Simulation summary

Compound; Space group; Case; Theory; Remark; Result; expt.
VReP2; P-3m1; -; r2SCAN meta-GGA; -; "ab-plane ρ × λ 11.42 10⁻¹⁶ Ω m²; ρλ product along [001] 11.29 10⁻¹⁶ Ω m²"; -
LaBiO₂Te; #107; -; DFT (PBEsol); -; min. optical phonon freq. at Γ (imag. as negative) 54.24 cm⁻¹; -
TiSi₃O₈; #65; -; mBJ; -; calculated bandgap 3.1 eV; -
TaMoSi3C5; R3m; -; SG4; -; ΔHf 0.1 eV/atom; -
Au₃InAl₂; #123; -; optB88-vdW; -; volume per atom 19 A^3/atom; -
β-PbO2; P42/mnm; -1.5% uniaxial strain along [100]; SOGGA; doubtful: the cells may differ in a second way, such as a distortion that only some of them made, so their differences needn't come from the stated change; volume per atom 14 A^3/atom; unstrained PbO2 (P42/mnm): volume 13.88 Å³/atom (diffraction)
HfGe; #225; -; r2SCAN meta-GGA; -; "total EPC strength λ 0.219; 300 K electron mean free path 13.35 nm"; -
NbW2Si6; C222; -; r2SCAN meta-GGA; -; "crystal density 8.475 g/cm3; mean nearest-neighbour distance 2.546 angstrom; lattice parameter a 4.681 angstrom; b 8.050 angstrom; c 6.542 angstrom; average nearest-neighbor distance at the 10-coordinate W site 2.644 angstrom"; -
Sc₃Al₂GaN₆; #156; -; PET-MAD-S 1.6 (machine-learned potential); -; "Hill-averaged shear modulus GH 64.75 GPa; modulus of elasticity (Hill average) 171.6 GPa; second-order elastic constant C11 261.3 GPa; second-order elastic constant C12 114.0 GPa; second-order elastic constant C13 127.6 GPa; second-order elastic constant C33 213.0 GPa"; -
Mn₄S₃Se; #8; in the Cd₄S₃Se lattice; PET-OMat-S (machine-learned potential); -; min. optical phonon freq. at Γ (imag. as negative) 67.45 cm⁻¹; -
V₄Cu₂CN; #164; -; HSE06 hybrid DFT; -; density of states within about 0.2 eV of the Fermi energy 0.571 states/eV per atom; -
Ga2Al3As5; Cm; -2.4% uniaxial strain along [100]; DFT (PBEsol); without LO-TO splitting; ω_max(Γ) 371 cm⁻¹; -
Mo₂CGe; #160; -; DFT (PBEsol); -; "second-order elastic constant C13 181.0 GPa; second-order elastic constant C33 341.9 GPa; second-order elastic constant C44 85.91 GPa; Drude plasma energy ħω_p averaged over directions 5.348 eV; ωp (basal plane) 5.710 eV; c-axis Drude plasma frequency 4.540 eV"; -
La3LuSe4F4; Imm2; -; DFT (PBEsol); doubtful; directionally averaged hole effective mass (harmonic mean) 0.456 mₑ; -
ZrTi₃Si₄; #8; +2% axial strain along [100] at fixed cross-section; HSE06 hybrid DFT; -; "density of states within about 0.2 eV of the Fermi energy 0.245 states/eV per atom; total energy per atom referenced to zero strain 4.431 meV atom⁻¹; axial stress under uniaxial loading (tensile positive) 4.584 GPa"; -
Hf₂Ti₂P; #164; -; HSEsol; -; density of states within about 0.2 eV of the Fermi energy 0.496 states/eV per atom; -
RbTcF₆; #225; -; DFT (PBEsol); -; incompressibility 13 GPa; -
KSrBiI₆; #149; -; MACE-MPA-0 (machine-learned potential); -; incompressibility 8 GPa; -
BaGa₂Si₂; #164; -; DFT-LDA; -; calculated bandgap 0.0 eV; -
CdMg₃S₂Te₂; #6; -; DFT (PBEsol); -; volume per atom 28 A^3/atom; -
TiRu₂; #227; -; WC; -; min. optical phonon freq. at Γ (imag. as negative) -68.16 cm⁻¹; -
Zr₂VIn₃; #166; -; r2SCAN meta-GGA; -; volume per atom 21 A^3/atom; -
CrB-type yttrium monosilicide; -; +3% biaxial strain parallel to (100); vdW-DF3-opt2; -; min. optical phonon freq. at Γ (imag. as negative) 142.2 cm⁻¹; -
Sn₂HfGeN₄; #8; uniaxial [010] strain of +3%; r2SCAN+D3(BJ)-ATM; -; volume per atom 16 A^3/atom; -